[r2SCAN] MoPt₂Si₃ (Pmc2₁), W_{Mo} center, 1 in 4: lattice constant a = 3.487 Å, lattice constant b = 9.204 Å, lattice constant c = 5.504 Å, mean distance from the doped site to its 10 nearest neighbours = 2.671 Å, change in volume per atom = 0.044 %
[r2SCAN] half-Heusler ZrNiGe (F-43m): lattice constant a = 5.857 Å
[r2SCAN] Nb₈Ge (Fmmm): lattice constant a = 4.638 Å, lattice constant b = 9.814 Å, lattice constant c = 13.99 Å, density = 8.511 g/cm³, mean distance to the nearest neighbour = 2.815 Å, shortest distance between two atoms = 2.799 Å
[r2SCAN] SnSi₁₀C (Pm): lattice constant a = 6.608 Å, lattice constant b = 3.765 Å, lattice constant c = 9.284 Å
[HSE06] rhombohedral BaCN₂: lattice constant a = 15.07 Å, lattice constant c = 7.431 Å; vs measured: a = 15.282, c = 7.013 Å (rhombohedral, powder, hexagonal setting, diffraction)
[r2SCAN] Cu2ZnSiSe4 (I-42m), In substituting for Zn, 1 in 4: lattice constant a = 5.627 Å, lattice constant c = 10.96 Å, mean distance from the doped site to its 4 nearest neighbours = 2.706 Å, change in volume per atom = 2.614 %
[r2SCAN] PdGaF₆ (P1̄): lattice constant a = 4.926 Å, lattice constant b = 4.938 Å, lattice constant c = 5.307 Å, density = 4.971 g/cm³, mean distance to the nearest neighbour = 1.898 Å, shortest distance between two atoms = 1.840 Å
[r2SCAN] CuAl₇ (P4/mmm): lattice constant a = 3.945 Å, lattice constant c = 7.857 Å
[r²SCAN+D3(BJ)] TaMo₃Se₈ (Pm), As_{Se} center (site 7 of 8), 12.5% As: lattice constant a = 6.558 Å, lattice constant b = 3.344 Å, lattice constant c = 11.63 Å, mean distance from the doped site to its 3 nearest neighbours = 2.542 Å, change in volume per atom = -1.246 %
[r2SCAN] NaReF₆ (Fm3̄m), Cr_{Re} center, 1 in 4: lattice constant a = 8.248 Å, change in volume per atom = -2.015 %
[r2SCAN] stannite Cu₂ZnSiTe₄ (I4̄2m): lattice constant a = 5.982 Å, lattice constant c = 11.88 Å; vs measured: a = 5.972, c = 11.797 Å (stannite, 300 K)
[r2SCAN] Heusler MnCo₂Ge, Ni_{Mn} center, 1 in 8: lattice constant a = 5.682 Å, mean distance from the doped site to its 8 nearest neighbours = 2.425 Å, change in volume per atom = -0.168 %
[r2SCAN] MgZr₂Sn (I4/mmm): lattice constant a = 4.363 Å, lattice constant c = 9.109 Å, density = 6.235 g/cm³, mean distance to the nearest neighbour = 3.085 Å, shortest distance between two atoms = 3.085 Å
[r2SCAN] Ga₂MnWO₈ (Cmmm): lattice constant a = 6.316 Å, lattice constant b = 6.634 Å, lattice constant c = 5.831 Å, density = 6.881 g/cm³, mean distance to the nearest neighbour = 1.901 Å, shortest distance between two atoms = 1.871 Å
[HSE06] Tl₂LaInO₄ (P2/m): lattice constant a = 6.054 Å, lattice constant b = 3.551 Å, lattice constant c = 6.811 Å, density = 8.659 g/cm³, mean distance to the nearest neighbour = 2.428 Å, mean distance from Tl to its 6 nearest neighbours = 2.919 Å
[r2SCAN] W3Mo3Al2 (R32): lattice constant a = 7.012 Å, lattice constant c = 8.587 Å, density = 12.17 g/cm³, mean distance to the nearest neighbour = 2.551 Å, shortest distance between two atoms = 2.479 Å
[r2SCAN] TiAu₂ (I4/mmm): lattice constant a = 3.434 Å, lattice constant c = 8.581 Å; vs measured: a = 3.419 Å
[r2SCAN] CdZn₃STe₃ (Pm), Hg_{Cd} center, 1 in 4: lattice constant a = 7.007 Å, lattice constant b = 4.285 Å, lattice constant c = 7.384 Å, mean distance from the doped site to its 4 nearest neighbours = 2.734 Å, change in volume per atom = 0.099 %
[HSE06] BiVO₄ (Pnna): lattice constant a = 5.838 Å, lattice constant b = 11.01 Å, lattice constant c = 4.948 Å
[r2SCAN] LaYIn₆ (P4/mmm), Al_{In} center (next to 8 In, 2 La and 2 Y), 1 in 24: lattice constant a = 4.683 Å, lattice constant c = 9.354 Å, mean distance from the doped site to its 12 nearest neighbours = 3.271 Å, change in volume per atom = -0.802 %
[r2SCAN] Sc₂CrPt₉ (P4/mmm), Mn_{Sc} center, 1 in 4: lattice constant a = 3.939 Å, lattice constant c = 11.85 Å, mean distance from the doped site to its 12 nearest neighbours = 2.787 Å, change in volume per atom = -0.868 %
[r2SCAN] Ti₃NiS₆ (P3̄1c), Zr_{Ti} center (site 2 of 2), 1 in 12: lattice constant a = 5.915 Å, lattice constant c = 11.31 Å, mean distance from the doped site to its 6 nearest neighbours = 2.526 Å, change in volume per atom = 1.327 %
[r2SCAN] In2BiSbTe4 (P2/m) (remark: doubtful: the cell's symmetry or starting geometry may have kept it from a lower structure): lattice constant a = 7.803 Å, lattice constant b = 4.530 Å, lattice constant c = 7.914 Å
[r2SCAN] In₂Ga₂PAs₃ (C2): lattice constant a = 12.95 Å, lattice constant b = 5.850 Å, lattice constant c = 5.848 Å